With GGA-PBEsol, we obtain for Na2AuScF6 (Fm-3m) a ρ_calc of 3.982 g/cc, an average distance from each atom to its closest neighbor of 2.252 angstrom, an a of 8.752 angstrom and a ⟨d⟩ from the Au site to its 6 NNs of 2.386 angstrom.
When SmB3O6 (C2/c) is measured, b = 8.055 Å (single crystal, single-crystal X-ray diffraction, on the paper's own axes). With GGA-PBEsol, we obtain for samarium metaborate (SmB3O6) (C2/c) a ρ_calc of 4.547 g/cc, an average distance from each atom to its closest neighbor of 1.483 angstrom, an a of 10.02 angstrom, a length of lattice vector b of 8.331 angstrom, a c lattice constant of 6.205 angstrom and a β (conventional cell) of 128.2 degrees.
Measurements on ZrO2 (P42/nmc) find a density of 6.1 g/cm³ (tetragonal, high-temperature form) and a = 5.11 Å (tetragonal, face-centred fluorite-type cell). Calculations on tetragonal zirconium oxide with GGA-PBE yield a ρ_calc of 5.907 g/cc, an average distance from each atom to its closest neighbor of 2.078 angstrom, an a of 3.621 angstrom, a c lattice constant of 5.283 angstrom and a closest interatomic contact involving zirconium of 2.078 angstrom.
Measurements on SnS2 (P-3m1) find a density of 4.49 g/cm³. Calculations on SnS2 (P63/mmc) with PBE+D3(BJ) yield a ρ_calc of 4.579 g/cc, an average distance from each atom to its closest neighbor of 2.626 angstrom, an a of 3.589 angstrom, a c lattice constant of 11.89 angstrom and a closest interatomic contact involving tin of 2.626 angstrom.